First-principles data

At the SevenNet-l3i5 (machine-learned potential) level, trigonal Bi₂NiAu (P3̄m1) shows an atomic volume of 22.9 Å³ per atom.
According to r²SCAN+D3(BJ)-ATM+SOC, LaPdCd (P-62m) has an atomic volume of 23.6 Å³ per atom.
According to SevenNet-0 (machine-learned potential), GeSiCSn (C2) has an atomic volume of 17.9 Å³ per atom.
At the LAK level, tetragonal Ag₂BeSiSe₄ (I4̄) shows an atomic volume of 23.5 Å³ per atom.
According to GGA-PBEsol, AuSn3Sb (P21/c) has an atomic volume of 26.7 Å³ per atom.
At the PET-OMat-S (machine-learned potential) level, tetragonal PdCoTiZr (P4mm) shows an atomic volume of 15.8 Å³ per atom.
At the GGA-PBEsol level, monoclinic Sn₄Pb₄ZnMgTe₁₀ (Pm) shows an atomic volume of 31.0 Å³ per atom.
At the r²SCAN level, A15 V3Pd (Pm-3n) (remark: doubtful: the cells may be in different spin or electronic states, so their differences needn't come from the stated change) shows an atomic volume of 13.7 Å³ per atom. In experiments on it, the volume is 13.96 Å³/atom (diffraction).